Calculated properties

r²SCAN gives cubic argentous oxide (remark: doubtful: it includes the strain energy of another functional's geometry) an enthalpy of formation of -0.15 eV atom⁻¹. Measurements on Ag2O (Pn-3m) find a formation enthalpy of -31 kJ/mol (cubic, 298 K).
PBEsol+D3 predicts that beta-GaS (space group P63/mmc) (remark: doubtful: it includes the strain energy of another functional's geometry) has an enthalpy of formation of -0.76 eV atom⁻¹. As measured, GaS (P63/mmc) has a formation enthalpy of -194.1 kJ/mol (298 K).
GGA-PBE gives Ga6As3PSb2 (space group P1) (remark: doubtful: it includes the strain energy of another functional's geometry) an enthalpy of formation of -0.26 eV atom⁻¹.
GGA-PBEsol gives Al2InGaAs2Sb2 (space group Pmm2) an enthalpy of formation of -0.18 eV atom⁻¹.
GGA-PBE gives the yttrium indium gallium nitride YIn2GaN4 (space group Cm) an enthalpy of formation of -0.35 eV atom⁻¹.
GGA-PBEsol predicts that the lithium tantalum niobium oxide Li2TaNbO6 (space group R3) (remark: doubtful: it includes the strain energy of another functional's geometry) has an enthalpy of formation of -2.68 eV atom⁻¹.
GGA-PBEsol gives intermetallic Fe2PtPd (space group Pmmm) an enthalpy of formation of -0.14 eV atom⁻¹.
DFT-LDA predicts that an isolated sheet of MoOS (space group P4/nmm) (1 layer) has an enthalpy of formation of -1.08 eV atom⁻¹.
PW91 gives ordered Cd0.5Zn0.5Te (space group R3m) an enthalpy of formation of -0.37 eV atom⁻¹.
optB88-vdW predicts that the tungsten hafnium selenide WHfSe4 (space group Cm) has an enthalpy of formation of -0.81 eV atom⁻¹.
MS2 gives Cs2TeSe4 (space group C2/m) (remark: doubtful: it includes the strain energy of another functional's geometry) an enthalpy of formation of -0.72 eV atom⁻¹.
r²SCAN+D3(BJ) predicts that ordered Hf0.75Ti0.25S2 (space group P2/m) has an enthalpy of formation of -1.80 eV atom⁻¹.
DFT-LDA gives ilmenite-type lithium tantalate (remark: doubtful: it includes the strain energy of another functional's geometry) an enthalpy of formation of -2.97 eV atom⁻¹. When LiTaO3 (rhombohedral, R3c) is measured, the formation enthalpy is -1416 kJ/mol (powder, 298 K, oxide melt solution calorimetry with thermochemical cycle).
DFT-LDA gives Sn2SiGeO8 (space group Immm) an enthalpy of formation of -2.25 eV atom⁻¹.
PBE+D3(BJ) gives ZnInAlO4 (space group Imma) (remark: doubtful: it includes the strain energy of another functional's geometry) an enthalpy of formation of -2.03 eV atom⁻¹.
MACE-MPA-0+D3(BJ) (machine-learned potential) predicts that ordered Na0.5Li2.5Sb (space group P3m1) has an enthalpy of formation of -0.60 eV atom⁻¹.
r²SCAN gives hexagonal Mg2Ni (remark: doubtful: it includes the strain energy of another functional's geometry) an enthalpy of formation of -0.12 eV atom⁻¹. Measurements on Mg2Ni (P6222) find a formation enthalpy of -12.4 kcal/mol (hexagonal, 298 K).
GGA-PBE predicts that Ge2Sc2S5 (space group P-3m1) (remark: doubtful: it includes the strain energy of another functional's geometry) has an enthalpy of formation of -1.12 eV atom⁻¹.
GGA-PBE gives Cr2Ti2HfZrN6 (space group C2) an enthalpy of formation of -1.29 eV atom⁻¹.
revTPSS predicts that Cs2SnI6 (space group Fm-3m) has an enthalpy of formation of -1.09 eV atom⁻¹.
PET-MAD-S 1.6 (machine-learned potential) gives the tantalum vanadium nitride Ta2VN3 (space group P-6) an enthalpy of formation of -1.21 eV atom⁻¹.
GGA-PBEsol gives AgInI2 (space group I4/mcm) an enthalpy of formation of -0.46 eV atom⁻¹.
PET-MAD-S 1.6 (machine-learned potential) predicts that the calcium palladium arsenide CaPd2As2 (space group I4/mmm) has an enthalpy of formation of -0.79 eV atom⁻¹.
r²SCAN predicts that intermetallic LiRuIn2 (space group Fm-3m) (remark: doubtful: it includes the strain energy of another functional's geometry) has an enthalpy of formation of -0.21 eV atom⁻¹.